HfCoGa₅ (P4/mmm), +1% (001) biaxial strain by LAK → mean density of states in a window of roughly ±0.2 eV centred on EF 0.333 states/eV per atom
SnOS (P3m1), lattice parameters set to PtOS values by vdW-DF (remark: doubtful) → mean density of states in a window of roughly ±0.2 eV centred on EF 0.015 states/eV per atom
GaAlNAs (Pmm2), +1.5% (001) biaxial strain by PBE → mean atomic volume 16.8 Å3/atom
ordered W₀.₅Mo₀.₅SSe (P3m1), -2.4% (0001) biaxial strain by HSE06@PBE → calculated band-gap energy 0.86 eV; vs expt.: W0.5Mo0.5SSe (alloy, P63/mmc): optical gap 1.74 eV (nanostructure, UV-Vis absorbance)
SiPb (I-4m2) by PBEsol → mean atomic volume 24.3 Å3/atom
hexagonal CuSe, -0.8% (0001) biaxial strain by PBEsol → mean atomic volume 19.2 Å3/atom; vs expt.: unstrained CuSe (P63/mmc): volume 19.31 Å³/atom (diffraction)
Ba₂LaSbO₆ (C2/m) by PBEsol → d_min(La–first shell) 2.342 Å, longest La–neighbour distance in the first coordination sphere 2.347 Å
MnFe₃Ni₄ (P2/m), -1.5% (001) biaxial strain by PBEsol (remark: doubtful) → strain energy 6.895 meV atom⁻¹
CdI2-type MgBr₂ by GW (G0W0 from PBE) → calculated band-gap energy 6.56 eV; vs expt.: band gap 8.2 eV
Ruddlesden-Popper Sr2SnO4 (I4/mmm), +2% biaxial strain in the (100) plane by PBE+D3 → CBM effective mass 0.35 m0
Sr4ZrHf3O12 (Pmmm), at 2 GPa by PBEsol → calculated band-gap energy 3.58 eV
Tl3SbS3 (R3m) by PBEsol → lattice parameter a 9.370 Å, c-axis lattice parameter 7.364 Å, volumetric mass density 7.394 g/cc, average nearest-neighbor distance 2.687 Å; vs expt.: a = 9.519, c = 7.364 Å (diffraction)
La₂AgCuSi₂ (P-6m2), -0.8% axial strain in the [0001] direction by PBEsol → average Poisson strain 0.199 %
NbP (P-6m2), under 2.5 GPa pressure by PBEsol → mean atomic volume 15.4 Å3/atom
Hf2Zr2C3N (R3m), +1% uniaxial strain along [0001] by MACE-MPA-0 (machine-learned potential) → mean atomic volume 12.7 Å3/atom
ordered NiSi₀.₂₅Ge₀.₇₅ (Pm), -2% axial strain in the [010] direction by PBEsol → mean atomic volume 12.7 Å3/atom
MoO3, sheet, +1.5% biaxial strain in its plane by PBE+SOC → calculated band-gap energy 1.82 eV
ordered AlP₀.₅Sb₀.₅ (R3m), -0.8% (0001) biaxial strain by PBEsol → lowest zone-center optical phonon frequency (negative if imaginary) 68.32 cm^-1
WS₃ (Pm-3m) by PBE (remark: doubtful: it includes the strain energy of another functional's geometry) → energy relative to the P4/ncc phase 283.4 meV atom⁻¹
K₄ZnP₂ (R-3m), +4.5% (0001) biaxial strain by PBE → calculated Eg^dir 0.958 eV
ordered Cd₀.₅Zn₀.₅S₀.₅Se₀.₅ (P3m1), +1.5% (0001) biaxial strain by TASK → CBM effective mass 0.20 m0
ScGe₂InTe₅ (P3m1) by rev-vdW-DF2 → E_f -0.43 eV atom⁻¹
HfWN₂ (P-6m2) by r²SCAN → mean atomic volume 10.8 Å3/atom
ordered Sn₀.₈₁₂₅Si₀.₁₈₇₅ (P3m1) by GFN1-xTB (tight binding) → shear modulus (VRH average) 18.56 GPa, Young's modulus (Voigt–Reuss–Hill average) 50.72 GPa, c11 86.89 GPa, c12 51.15 GPa, c13 47.54 GPa, c33 104.3 GPa
SnReSe4 (P2/m) by rev-vdW-DF2 → magnetic moment 0.14 μB/atom
LiBiTi₂O₆ (R3), -1% (0001) biaxial strain by SevenNet-0 (machine-learned potential) → strain energy 1.698 meV atom⁻¹, average in-plane stress (σxx + σyy)/2 (tensile > 0) -2.336 GPa
fluorite CdF₂ by PBEsol (remark: without LO-TO splitting) → highest phonon wavenumber at q = 0 (without LO–TO splitting) 304 cm^-1; vs expt.: highest zone-centre phonon 315 cm⁻¹ (300 K, Raman scattering)
AgCuCo (I4mm), under 3 GPa pressure by EAM (force field) → mean atomic volume 13.4 Å3/atom
NiAs-type AlAs (P6₃/mmc) by GFN1-xTB (tight binding) (remark: doubtful: it relaxed to a cell whose proportions differ from the given one's by over 8%) → lowest zone-center optical phonon frequency (negative if imaginary) 113.7 cm^-1
TiNiGeSi (Pmn2₁) by PBE → mean density of states in a window of roughly ±0.2 eV centred on EF 0.326 states/eV per atom
ordered Ge₀.₁₂₅Si₀.₈₇₅C (P3m1) by r²SCAN → orientationally averaged effective hole mass (harmonic average) 0.605 m0, shear modulus (VRH average) 196.5 GPa, Young's modulus (Voigt–Reuss–Hill average) 455.6 GPa, c11 512.1 GPa, c12 107.7 GPa
YPt₂Ga₂ (I4/mmm), lattice parameters set to YPt₂Si₂ values by PBE → average nearest-neighbor distance 2.555 Å, mean bond length between the Ga site and its 5 nearest neighbours 2.441 Å